Computed values

MgAg2SnSe4 (space group No. 121) by HISS (remark: doubtful) -> calculated widest band gap in the vicinity of the Fermi level 1.547 eV
Ca3SiO (space group Imma) by HSE06 -> calculated widest band gap in the vicinity of the Fermi level 0.587 eV, calculated occupied-unoccupied gap 0.587 eV; vs experimental value: band gap = 0.87 eV (powder, diffuse reflectance)